r2SCAN gives NaCsSeF6 (P312) (remark: without LO-TO splitting) a highest zone-center phonon frequency of 525 cm-1.

PBEsol gives wurtzite-derived Mg2PN3 (remark: without LO-TO splitting) a highest zone-center phonon frequency of 985 cm-1.

HSE06 predicts that In2TaTi3 (P4/mmm) (remark: without LO-TO splitting) has a highest zone-center phonon frequency of 255 cm-1.

PBEsol gives BiSbIn2O6 (Pmn21) (+2% uniaxial strain along [001]) (remark: without LO-TO splitting) a highest zone-center phonon frequency of 556 cm-1.

PET-OMat-S (machine-learned potential) predicts that Mg3Sc2La (P4/mmm) (remark: doubtful: it relaxed to a cell whose proportions differ from the given one's by over 8%; without LO-TO splitting) has a highest zone-center phonon frequency of 247 cm-1.

PET-OMat-S (machine-learned potential) gives Cr7V (I4/mmm) (remark: without LO-TO splitting) a highest zone-center phonon frequency of 338 cm-1.

PBEsol predicts that Ta4GeSn3 (Cm) (remark: without LO-TO splitting) has a highest zone-center phonon frequency of 207 cm-1.

PBEsol predicts that Ga4GeAs2Se (I-42m) (on the lattice of Ga4GeSb2Se) (remark: without LO-TO splitting) has a highest zone-center phonon frequency of 246 cm-1.

PBEsol gives wurtzite beryllium telluride (P63mc) (remark: without LO-TO splitting) a highest zone-center phonon frequency of 512 cm-1. Experiment gives BeTe (F-43m) a highest zone-centre phonon of 461 cm⁻¹ (film, Raman scattering).

r2SCAN gives ε-titanium(II) oxide (-0.8% biaxial strain in the (10-10) plane) (remark: without LO-TO splitting) a highest zone-center phonon frequency of 596 cm-1.

PBEsol gives SnCu6Ge (P-6m2) (remark: without LO-TO splitting) a highest zone-center phonon frequency of 235 cm-1.

PBEsol predicts that hexagonal tungsten silicide (P6222) (remark: without LO-TO splitting) has a highest zone-center phonon frequency of 420 cm-1. Measurements on WSi2 (I4/mmm) find a highest zone-centre phonon of 450 cm⁻¹ (film, Raman scattering).

PET-MAD-S 1.6 (machine-learned potential) predicts that Zr2ScN (Cmmm) (remark: without LO-TO splitting) has a highest zone-center phonon frequency of 570 cm-1.

PET-OMat-S (machine-learned potential) gives Mg3Rh2PtIn3 (P-62m) (remark: without LO-TO splitting) a highest zone-center phonon frequency of 297 cm-1.

r2SCAN gives Cu7Si (Fm-3m) (-1% uniaxial strain along [110]) (remark: without LO-TO splitting) a highest zone-center phonon frequency of 294 cm-1.

PBEsol predicts that zincblende aluminium arsenide (F-43m) (-0.75% biaxial strain in the (001) plane) (remark: without LO-TO splitting) has a highest zone-center phonon frequency of 358 cm-1. When unstrained AlAs (zinc blende, F-43m) is measured, the highest zone-centre phonon is 363 cm⁻¹ (Raman).

PBEsol gives Zn3Hg2SSe4 (R3m) (remark: without LO-TO splitting) a highest zone-center phonon frequency of 309 cm-1.

r2SCAN gives InRb2SbTe4 (P2/m) (on the lattice of Rb2YSbTe4) (remark: without LO-TO splitting) a highest zone-center phonon frequency of 150 cm-1.

r2SCAN gives BeZnSi2Bi4 (I-4) (remark: without LO-TO splitting) a highest zone-center phonon frequency of 428 cm-1.

r2SCAN gives AuCuK2O4 (Amm2) (remark: without LO-TO splitting) a highest zone-center phonon frequency of 644 cm-1.

r2SCAN predicts that Nb2Pb3O8 (R-3m) (on the lattice of Ba3Nb2O8) (remark: without LO-TO splitting) has a highest zone-center phonon frequency of 874 cm-1.

HSE06 predicts that Sn2Ru2LaCa (P4mm) (remark: without LO-TO splitting) has a highest zone-center phonon frequency of 224 cm-1.

PET-OMAD-S (machine-learned potential) gives Al2Se5 (I4/m) (remark: without LO-TO splitting) a highest zone-center phonon frequency of 392 cm-1.

rVV10 gives Sb4Te4SeS (P2/m) (remark: without LO-TO splitting) a highest zone-center phonon frequency of 171 cm-1.